Simulation summary

When Pb2CdS3 [Immm, No. 71] is calculated with MACE-MPA-0 (machine-learned potential), the volume is 25.0 Å³/atom. When NaHfZrN3 [C2/m, No. 12] is calculated with r²SCAN, the volume is 12.8 Å³/atom. When Nb3TiMo4 [P4/mmm, No. 123] is calculated with r²SCAN, the volume is 16.4 Å³/atom. We ran DFT-LDA on Ba2ZrTiS6 [Fm-3m, No. 225] and found that its volume is 22.5 Å³/atom. When NiSn [P63/mmc] is calculated with MS2, the volume is 16.6 Å³/atom. Experimentally, it has a volume of 18.18 Å³/atom (diffraction). When Pd3SnSe5 [R3, No. 146] is calculated with MACE-MPA-0 (machine-learned potential), the volume is 20.7 Å³/atom. We ran HSE on LuIr [P6_3/mmc, No. 194] (+1.2% [0001] uniaxial strain) and found that its volume is 21.5 Å³/atom. As measured, unstrained LuIr (Pm-3m) has a volume of 18.46 Å³/atom (diffraction). When MgH4O2BrCl [Cm, No. 8] is calculated with GGA-PBEsol, the volume is 14.6 Å³/atom. When ordered Mo0.75W0.25O3 [Cm, No. 8] is calculated with PBE0, the volume is 14.0 Å³/atom. We ran HSE on SrCuO6I [P312, No. 149] (+1.5% [1-100] uniaxial strain) and found that its volume is 13.6 Å³/atom. We ran MS0 on Ca3SeTe2 [P-3m1, No. 164] and found that its volume is 30.8 Å³/atom. When Ga5P2Sb3 [I-4m2] is calculated with GGA-PBEsol, the volume is 24.9 Å³/atom. When Mg3Hf2TiIr3Ga3 [Imm2] is calculated with GGA-PBEsol, the volume is 15.6 Å³/atom. When BaZrAg [P4/nmm, No. 129] is calculated with optB88-vdW (remark: doubtful: it relaxed to a cell whose proportions differ from the given one's by over 8%), the volume is 30.3 Å³/atom. We ran HSE on Co2Zn2Ge [P-3m1] and found that its volume is 13.3 Å³/atom. We ran MS2 on BaPtSb2 [P2/m, No. 10] and found that its volume is 28.7 Å³/atom. We ran vdW-DF-cx on Ta2Co [I4/mcm, No. 140] and found that its volume is 15.2 Å³/atom. When it is measured, the volume is 15.49 Å³/atom (diffraction). We ran PET-OMAD-S (machine-learned potential) on KNaCdTe2 [I-4m2] and found that its volume is 32.6 Å³/atom. When AgCd2InS4 [I-42m, No. 121] (under biaxial strain of -1.5% in the (001) plane) is calculated with GGA-PBEsol, the volume is 24.1 Å³/atom. We ran GFN1-xTB (tight binding) on corundum-type Ga2O3 (under biaxial strain of -2.4% in the (10-10) plane) and found that its volume is 10.2 Å³/atom. In the lab, unstrained Ga2O3 (C2/m) shows a volume of 10.44 Å³/atom (273 K, diffraction). We ran DFT-LDA on MnCo2Pb [Fm-3m] and found that its volume is 13.1 Å³/atom. We ran r2SCAN0 on Cu4SeO [P-43m, No. 215] and found that its volume is 17.5 Å³/atom. When ordered SrSi1.5Ge0.5 [Pmm2, No. 25] is calculated with r2SCAN+D3(BJ), the volume is 23.5 Å³/atom. When Ni2SnSb [P-6m2, No. 187] (under biaxial strain of +2.4% in the (0001) plane) is calculated with r²SCAN, the volume is 17.5 Å³/atom.